DFT results

| formula | symmetry | case | experimental value | functional | remark | result |
|---|---|---|---|---|---|---|
| ordered KTa₀.₅Nb₀.₅O₃ | Fm3̄m, #225 | at 2.5 GPa | - | DFT-PBEsol | - | volume 12.5 A^3/atom |
| CuIn2SnO6 | P-6m2 | - | - | DFT-PBEsol | - | D_calc 6.736 g cm⁻³; avg. NN distance r_NN 2.013 Å; lattice parameter along the a axis 3.538 Å; c lattice constant 11.55 Å; average distance from the Cu site to its 3 nearest neighbors 1.946 Å |
| β-GaAlO3 | C2/m | +1.2% biaxial strain in the (010) plane | - | DFT-PBE | - | wavenumber of the lowest-lying optical phonon at the Brillouin zone centre (negative if imaginary) 120.6 cm⁻¹ |
| Al₅Ti | P3̄m1, #164 | - | - | PET-MAD-S 1.6 (machine-learned potential) | - | heat of formation -0.06 eV per atom |
| ordered In₀.₅Ga₀.₅P₀.₅As₀.₅ | R3m, #160 | on the lattice of InGaPSb | - | DFT-r2SCAN | doubtful: so small a gap may close between the k-points | calculated bandgap 0.09 eV |
| ordered BaHf₀.₂₅Zr₀.₇₅O₃ | Im3̄m, #229 | +1% biaxial strain in the (001) plane | - | DFT (LDA) | - | strain energy E_s 3.185 meV atom⁻¹; half-trace of the in-plane stress tensor (compression negative) 3.776 GPa |
| Al₃As₅Ga₃Sb | Cm, #8 | +2% biaxial strain in the (001) plane | - | DFT-r2SCAN | - | lattice parameter along the a axis 21.56 Å; unit-cell parameter b 4.154 Å; c lattice constant 7.007 Å; D_calc 4.429 g cm⁻³; avg. NN distance r_NN 2.483 Å; shortest Sb–X distance (X in the first shell) 2.598 Å |
| wurtzite CdS | - | - | formation enthalpy -161.9 kJ/mol, or -0.839 eV/atom (single crystal, 298 K) | SevenNet-l3i5+D3(BJ) (machine-learned potential) | - | heat of formation -0.68 eV per atom |
| Ta5P6 | P63/mcm | - | - | DFT-PBEsol | - | heat of formation -0.62 eV per atom |
| Cs₂N₂SeZn₃ | P6/mmm, #191 | - | - | DFT-PBE | - | volume 30.9 A^3/atom |
| CrWN2 | P-62m | - | - | MACE-MPA-0 (machine-learned potential) | - | heat of formation -0.38 eV per atom |
| Pb3HfTi2O9 | Pm | - | - | DFT (LDA) | doubtful: it includes the strain energy of another functional's geometry | heat of formation -2.68 eV per atom |
| La2CdGe | Amm2 | - | - | PET-OMAD-S (machine-learned potential) | - | bulk modulus B 53 GPa |
| NaLiNb2O6 | R3 | -1.2% biaxial strain in the (0001) plane | - | GLLB-SC | doubtful | effective mass of electrons 1.73 m0 |
| CrPtS₄ | P2/m, #10 | -1.5% uniaxial strain along [001] | - | DFT-PBE | - | net magnetization 0.42 Bohr magnetons per atom |
| ordered Hf₀.₂₅Zr₀.₂₅Ti₀.₅O₂ | I4̄, #82 | - | - | MACE-MPA-0 (machine-learned potential) | - | volume 11.0 A^3/atom |
| BN₂Sc | C2/m, #12 | on the lattice of AlBN2 | - | vdW-DF-cx | - | calculated lowest direct band-gap energy E_dir 0.938 eV |
| ordered Na₀.₈Li₀.₂F | I4/mmm, #139 | -2% biaxial strain in the (001) plane | - | DFT-PBE | - | volume 11.9 A^3/atom |
| cristobalite-type BPO4 | I-4 | - | volume 10.38 Å³/atom (diffraction) | DFT-PBE | - | volume 10.9 A^3/atom |
| Hf₂O₆Zr | P3̄m1, #164 | - | - | HSE03 | - | calculated bandgap 4.97 eV |
| AuMnSb | P4/nmm, #129 | - | AuMnSb (F-43m): volume 21.58 Å³/atom (diffraction) | DFT-PBEsol | - | volume 18.7 A^3/atom |
| Ni₃Pd | Pmmn, #59 | - | - | DFT-PBEsol | - | calculated bandgap 0.00 eV |
| B₄Ni₁₅Y₅ | P4/mmm, #123 | - | - | DFT-PBE | - | lattice parameter along the a axis 3.774 Å; c lattice constant 21.84 Å |
| Co₂IrRuSi₈ | Pmmm, #47 | - | - | DFT-PBEsol | - | heat of formation -0.51 eV per atom |